DFT results

Q: What does DFT (PBEsol) give for orthorhombic Sc₂SbBi(010) [Pbcm, no. 57] (slab thickness = 10.8 Å)?
A: The DOS within ~0.2 eV of E_F is 0.232 states/eV per atom.

Q: What does hybrid DFT (HSE06) give for trigonal GaAl₃P₂As₂ [P3m1, no. 156]?
A: The average volume per atom is 22 Å3/atom.

Q: What does DFT (PBEsol) give for copper incorporated on the iron sublattice (CuFe) in monoclinic Mn₃FeP₂ [Pm, no. 6] (substituted fraction x = 1/4) (remark: doubtful: it relaxed to a cell whose proportions differ from the given one's by over 8%)?
A: The DOS within ~0.4 eV of E_F is 0.864 states/eV per atom, the total spin magnetic moment of the cell is 0.094 μ_B and the maximum local spin moment is 2.547 μ_B.

Q: What does hybrid DFT (HSE06) give for rhombohedral Fe₃Ni(0001) [R3̄m, no. 166] (slab thickness = 6.5 Å)?
A: The net spin moment is 2.5 μ_B/atom.

Q: What does DFT (r2SCAN) give for a neutral tantalum-site vacancy (VTa) (next to 3 C and 3 N) in trigonal Ta₂CN [P3̄m1, no. 164] (supercell of 32 atoms)?
A: The average outward movement of the atoms coordinating the defect site is 0.075 Å and the maximum host-atom displacement Δr_max is 0.236 Å.

Task: estimate the DFT (r2SCAN) result for Ir13AuRh2 [C2] (far pair) (remark: doubtful).
Answer: pair association energy (negative favors association) 0.056 eV

Q: What does HISS give for the (001) surface of Sr2CuP2O8 [C2/m] (18.8 Å film) (remark: not the ground state)?
A: The IP is 7.8 eV.

Q: What does DFT (r2SCAN) give for tetragonal Nb₂RhCo₂(100) [P4/mbm, no. 127] (slab thickness = 13.5 Å)?
A: The WF is 4.1 eV.

Experimentally, bulk ScAgO2 (R-3m) has an optical gap of 3.8 eV (powder, diffuse reflectance).
Task: estimate the DFT (r2SCAN) result for the (11-20) surface of delafossite ScAgO2 [R-3m] (6.4 Å film).
Answer: calculated band gap 2.5 eV

Q: What does r2SCAN+D3(BJ) give for aluminum incorporated on the silicon sublattice (AlSi) in monoclinic SiTe₂ [C2/c, no. 15] (substituted fraction x = 1/12)?
A: The unit cell dimension a is 11.39 Å, the b-axis length is 6.823 Å, the cell parameter along the c axis is 6.450 Å, the mean dopant-site bond length (CN = 4) is 2.618 Å and the ΔV_atom/V_atom is -0.914 %.

Q: What does hybrid DFT (HSE06) give for a neutral Au-on-Rh antisite (11-fold site) in Ti3Rh4Au [R-3m] (32-atom cell, from the pure elements) (remark: doubtful: it includes the strain energy of another functional's geometry)?
A: The defect formation enthalpy ΔH_f is 1.8 eV.

Q: What does DFT (PBEsol) give for Mg3RuPd2InGe2 [Amm2]?
A: The bulk modulus B is 106 GPa.

Task: estimate the hybrid DFT (HSE06) result for a neutral arsenic-site vacancy (VAs) (4-fold site) in trigonal LaCuCdAs₂ [P3m1, no. 156] (supercell of 45 atoms).
Answer: calculated max. energy gap near E_F 0.784 eV and calculated E_LUMO − E_HOMO 0.000 eV

Q: What does DFT (r2SCAN) give for rhombohedral MgSc₂MnO₆ [R3̄, no. 148]?
A: The net spin moment is 0.3 μ_B/atom.

Q: What does DFT (PBEsol) give for the (0001) surface of Ir2CoAl4 [R-3m] (19.9 Å film)?
A: The specific surface energy is 1.6 J/m2.

Task: estimate the DFT (r2SCAN) result for triclinic ScAlGa₂Nb₄O₁₆ [P1, no. 1].
Answer: crystal density 5.400 g/cm3, average distance from each atom to its closest neighbor 1.917 Å, unit cell dimension a 4.647 Å, b-axis length 5.585 Å, cell parameter along the c axis 9.942 Å and mean nearest-neighbour (NN) distance of scandium for a coordination number of 6 2.096 Å

Q: What does hybrid DFT (HSE06) give for orthorhombic Cd₂HgS₃(010) [Cmc2₁, no. 36] (slab thickness = 10.8 Å)?
A: The average distance from each atom to its closest neighbor is 2.490 Å, the slab thickness d between the centres of the outermost atoms is 8.899 Å and the closest atom–atom distance is 2.405 Å.

Q: What does DFT (PBEsol) give for NiCuAl [I4mm]?
A: The lowest zone-center optical phonon frequency (negative if imaginary) is 204.5 cm⁻¹.

Q: What does DFT (PBEsol) give for a neutral scandium-site vacancy (VSc) (site 1 of 2) in monoclinic Sc₂InN₃ [C2/c, no. 15] (pure-element reservoirs, 36-atom supercell) (remark: doubtful)?
A: The defect formation enthalpy ΔH_f is 9.4 eV.

Task: estimate the DFT (r2SCAN) result for a neutral germanium-site vacancy (VGe) in tetragonal WMoGeSi₃ [P4/mmm, no. 123] (supercell of 48 atoms).
Answer: DOS within ~0.4 eV of E_F 0.262 states/eV per atom

Q: What does HISS give for the (001) surface of Au6Ag2In [C2/m] (8.2 Å film) (remark: doubtful)?
A: The WF is 5.0 eV.

Q: What does PBEsol+DMFT give for trigonal Cs₂SrMnBr₆(101̄0) [P3̄m1, no. 164] (slab thickness = 20.0 Å)?
A: The maximum dynamically screened moment of a d shell in the paramagnetic state is 4.877 μ_B and the maximum instantaneous local moment of a d shell is 4.889 μ_B.

Q: What does BEEF-vdW give for orthorhombic Sr₄Zn₃Ga [Pmm2, no. 25]?
A: The DOS within ~0.4 eV of E_F is 0.824 states/eV per atom.

Task: estimate the PBEsol+SOC result for the (100) surface of RuCo4Ni2 [I4mm] (3.8 Å film).
Answer: specific surface energy 2.8 J/m2